Computed values

At the HSE06@PBE level, MgGeN2 in P3m1 shows a calculated bandgap energy of 1.5 eV. Measurements on MgGeN2 (Pna21) find a band gap of 4.28 eV (film, optical transmittance).